Simulation summary

1. In2AlSb3 in I-4m2, Ge substituting for Al, 1 in 5: PBE (remark: doubtful) energy of substitution 0.76 eV
2. HgSSeZn in #156, antimony atom occupying a selenium lattice site, 1 in 9: PBE0 calculated largest gap near EF 1.039 eV, calculated occupied-unoccupied gap 1.039 eV, highest spin magnetic moment among all atomic sites 0.219 Bohr magnetons
3. As4GaIn5P2 in #6: MACE-MPA-0 (machine-learned potential) bulk modulus B0 57 GPa
4. GaAlPSb in Pmm2: PBE lattice constant a 4.138 Å, lattice parameter b 4.144 Å, c-axis length 5.873 Å
5. MnO3Sr in #194: PBEsol (remark: not the ground state) atomic volume 12.1 Å3/atom
6. Co2FePd5 in #6: PBEsol D(E) averaged from about 0.4 eV below to about 0.4 eV above EF 1.011 states/eV per atom, spin polarization near the Fermi level -54.92 %, highest spin magnetic moment among all atomic sites 2.996 Bohr magnetons
7. TiNiSi-type CoMnSi(0 1 0) slab, 7.2 Å film: PBEsol mean NN distance 2.311 Å, slab thickness between the outermost nuclei 5.701 Å, shortest interatomic distance d_min 2.214 Å
8. Cd2GeO6Sn in #146: PBEsol hole effective mass (harmonic mean over directions) 1.988 mₑ, polycrystalline shear modulus in the Voigt-Reuss-Hill approximation 79.73 GPa, VRH-averaged elastic modulus E 206.6 GPa, stiffness matrix element C11 329.8 GPa, stiffness matrix element C12 148.3 GPa, stiffness matrix element C13 109.3 GPa
9. GeSiW(0001) slab in #153, 6.7 Å film: PBEsol specific surface energy 1.89 J/m2
10. BiSbTe2 in #156: rVV10 calculated occupied-unoccupied gap 0.071 eV
11. GaN3Sc2(0 0 1) slab in #139, 19.7 Å film: HSE06 calculated E_gap 1.39 eV
12. B1 AsSc, neutral copper interstitial, 32-atom cell: r²SCAN maximum host-atom displacement Δr_max 0.214 Å
13. GeO4Zr in #88, neutral missing germanium atom, 24-atom cell: PBEsol (remark: doubtful) calculated largest gap near EF 3.275 eV
14. wurtzite AlAs(10-10) slab, 10.4 Å film: HSE06@PBE ionisation energy 5.76 eV [lab value: AlAs (F-43m): ionisation energy 6 eV]
15. FeNi2 in Pmmm: EAM (force field) bulk modulus B0 271 GPa
16. PtS2 in #164, two-dimensional (2D) nanosheet, 1 layer: PET-OMat-S+D3(BJ) (machine-learned potential) lowest ω_opt(Γ) (< 0 if imaginary) 292.4 cm-1
17. Cd3Sc(0001) slab in #194, 7.2 Å film: r²SCAN (remark: doubtful) WF 4.05 eV
18. BaS3Ta, thin film exposing the (10-10) face, about 12 Å thick: PBE (remark: doubtful) D(E) averaged from about 0.2 eV below to about 0.2 eV above EF 0.273 states/eV per atom
19. tetragonal GeO2(1 0 0) slab, 8.9 Å film: r²SCAN mean NN distance 1.848 Å, slab thickness between the outermost nuclei 8.557 Å, shortest interatomic distance d_min 1.815 Å
20. AlN3Sc2 in #11: PBEsol ΔHf -1.75 eV per atom
21. In3Sn(0 1 0) slab in #8, 11.0 Å film: PBEsol (remark: doubtful) D(E) averaged from about 0.2 eV below to about 0.2 eV above EF 0.247 states/eV per atom
22. hexagonal-diamond Ge(11-20) slab, 10.0 Å film, hydrogen-capped: HSE06 calculated Eg (direct) 1.940 eV
23. Ge2PbSi in #25: LDA D(E) averaged from about 0.4 eV below to about 0.4 eV above EF 0.106 states/eV per atom
24. BaOSZn(1 0 0) slab in #63, 7.8 Å film: HSEsol calculated E_gap 3.19 eV [lab value: bulk BaOSZn (Cmcm): band gap 3.9 eV (powder, diffuse reflectance)]